Simulation summary

Compound & Symmetry & Case & Functional & Remark & Result & experiment \\
\hline
rhombohedral SnSb$_2$Se$_2$Te$_2$ & R3m & 2D sheet, 1-layer & rev-vdW-DF2 & - & cleavage energy 0.40 J/m2 & - \\
rhombohedral ZnMgO$_2$ & R-3m & - & DFT-r2SCAN & - & formation energy -2.30 eV/atom & - \\
trigonal Si$_3$GeSn$_2$ & P3m1 & - & DFT (LDA) & - & density of states within about 0.4 eV of the Fermi level 0.057 states/eV per atom & - \\
monoclinic Al$_2$In$_2$SiO$_8$ & C2/m & - & DFT-PBE & - & hole mass (harmonic mean over directions) 2.926 m_e & - \\
cubic Pt$_3$PdTi$_4$Ge$_4$ & P-43m & Pd$_{\mathrm{Ge}}^{0}$ center, 24-atom simulation cell, with respect to the elemental phases & revTPSS & doubtful: it includes the strain energy of another functional's geometry & formation energy 2.66 eV & - \\
beta-BaZn2As2 & I4/mmm & neutral As-on-Zn antisite, 25-atom cell & DFT-r2SCAN & - & density of states within about 0.4 eV of the Fermi level 0.158 states/eV per atom & - \\
monoclinic Al$_4$InSb$_5$ & Cm & Si$_{\mathrm{Sb}}$ center (site 2 of 5), 1/15 substitution & SevenNet-0 (machine-learned potential) & - & substitution energy 0.76 eV & - \\
trigonal Zn$_5$CdS$_3$Te$_3$ & P3m1 & P$_{\mathrm{Te}}$ center (next to 1 Cd and 3 Zn), 1/9 substitution & AM05 & doubtful: it includes the strain energy of another functional's geometry & substitution energy 0.31 eV & - \\
hexagonal PdSe (palladium(II) selenide) & P6$_3$/mmc & - & DFT-r2SCAN & - & lattice constant a 3.832 Å; lattice constant c 5.794 Å; density 8.357 g/cm³; mean distance to the nearest neighbour 2.644 Å; shortest distance between two atoms 2.644 Å & PdSe (P42/m): density 7.8 g/cm³ \\
hexagonal cadmium telluride & - & (10-10) surface plane, 7.9 Å thick & r2SCAN+D4 & - & ionization potential 5.56 eV & CdTe (F-43m): ionisation energy 5.9 eV (sum of gap and electron affinity) \\
magnesium metagermanate ilmenite & - & - & revPBE+D3 & - & computed band gap 3.80 eV & MgGeO3 (Pbca): optical gap 5.68 eV (polycrystal, 295 K, diffuse reflectance) \\
K3Cl2Br & Immm & (001) surface, 13.8 Å film & PBE+D3 & - & ionization potential 5.64 eV & - \\
orthorhombic AlBN$_2$ & Pmc2$_1$ & (010) surface plane, 15.1 Å thick & DFT-r2SCAN & - & ionization potential 5.39 eV & - \\
ScAlIn2O6 & R3 & - & DFT-PBE & - & electron effective mass 0.29 m_e & - \\
monoclinic Co$_5$Fe$_2$ & C2/m & (100) surface plane, 11.8 Å thick & DFT (LDA) & - & computed band gap 0.00 eV & - \\
epsilon-InSe & P-6m2 & - & DFT (LDA) & doubtful: the gap is so narrow that the bands may be crossed or inverted & computed band gap 0.09 eV & band gap 1.31 eV (4 K, near-band-edge photoluminescence peak) \\
monoclinic SnGeSb$_4$Te$_4$S$_4$ & Cm & - & rev-vdW-DF2 & - & mean distance from Te to its 3 nearest neighbours 2.995 Å; mean distance from S to its 3 nearest neighbours 2.729 Å & - \\
monoclinic NbTaP$_2$ & C2 & - & DFT-PBE & - & formation energy -0.99 eV/atom & - \\
antifluorite Be2B & Fm-3m & (111) surface, 13.2 Å film & r2SCAN+D3(BJ) & doubtful: it includes the strain energy of another functional's geometry & surface energy 2.27 J/m2 & - \\
tetragonal CoMnLi$_2$As$_2$ & P-4m2 & - & DFT-PBE & doubtful & magnetic moment 0.25 μB/atom & - \\
WC-type MoN & P-6m2 & (11-20) surface, 7.2 Å film & DFT-PBE & - & mean distance to the nearest neighbour 2.122 Å; distance between the film's outermost nuclei 5.617 Å; shortest distance between two atoms 2.069 Å & - \\
CaHfO2F2 & R3m & (11-20) surface, 7.4 Å film & DFT-PBE & - & electron affinity 1.63 eV & - \\
Sr (strontium) & - & (311) thin film, ~8 Å thick & DFT-HSE06 & - & computed band gap 0.00 eV & - \\
monoclinic NiPtGe$_2$ & P2$_1$/m & (010) surface plane, 5.4 Å thick & DFT-PBEsol & - & density of states within about 0.2 eV of the Fermi level 0.523 states/eV per atom & - \\